DFT results

At the rev-vdW-DF2 level, tricopper nitride (Pm-3m) shows an average volume per atom of 14 Å³/atom. In the lab, it shows a volume of 13.87 Å³/atom (diffraction).

At the rev-vdW-DF2 level, α-pentatantalum trisilicide (I4/mcm) shows an average volume per atom of 16 Å³/atom. As measured, it has a volume of 15.44 Å³/atom (diffraction).

At the rev-vdW-DF2 level, Al<sub>6</sub>Ru (Cmcm) (remark: has imaginary modes) shows an average volume per atom of 16 Å³/atom.

At the rev-vdW-DF2 level, Sc7P3 (P63mc) shows an average volume per atom of 19 Å³/atom.

At the rev-vdW-DF2 level, Si<sub>5</sub>V<sub>6</sub> (Ibam) shows an average volume per atom of 13 Å³/atom. Experimentally, it has a volume of 13.22 Å³/atom (diffraction).

At the rev-vdW-DF2 level, molybdenum(III) bromide (P6<sub>3</sub>/mcm) (remark: has imaginary modes; open d shells are described poorly without a U) shows an average volume per atom of 29 Å³/atom. Measurements on MoBr3 (Pmmn) find a volume of 28.53 Å³/atom (diffraction).

At the rev-vdW-DF2 level, CrB-type vanadium monoboride (Cmcm) shows an average volume per atom of 9 Å³/atom. Experimentally, it has a volume of 9.43 Å³/atom (diffraction).

According to rev-vdW-DF2, Al<sub>3</sub>Pt<sub>5</sub> (Pbam) has an average volume per atom of 15 Å³/atom.

At the rev-vdW-DF2 level, TiZn<sub>16</sub> (Cmcm) shows an average volume per atom of 15 Å³/atom. As measured, it has a volume of 15.28 Å³/atom (diffraction).

At the rev-vdW-DF2 level, P<sub>2</sub>Rh<sub>3</sub> (P-4m2) (remark: has imaginary modes) shows an average volume per atom of 14 Å³/atom.

According to rev-vdW-DF2, scandium dodecaboride (Fm-3m) has an average volume per atom of 8 Å³/atom. In experiments on it, the volume is 7.80 Å³/atom (diffraction).

According to rev-vdW-DF2, orthorhombic iridium monosilicide (remark: has imaginary modes) has an average volume per atom of 14 Å³/atom. When it is measured, the volume is 13.99 Å³/atom (diffraction).

According to rev-vdW-DF2, Ti3P-type Nb<sub>3</sub>Si has an average volume per atom of 17 Å³/atom. Experiment gives it a volume of 16.95 Å³/atom (diffraction).

At the rev-vdW-DF2 level, TiCl4 (P21/c) (remark: has imaginary modes) shows an average volume per atom of 30 Å³/atom. Experiment gives it a volume of 29.62 Å³/atom (150 K, diffraction).

At the rev-vdW-DF2 level, Nb5P3 (Pnma) shows an average volume per atom of 16 Å³/atom.

At the rev-vdW-DF2 level, Cl<sub>16</sub>Ti<sub>7</sub> (Pnnm) (remark: open d shells are described poorly without a U) shows an average volume per atom of 21 Å³/atom. Experiment gives it a volume of 21.57 Å³/atom (diffraction).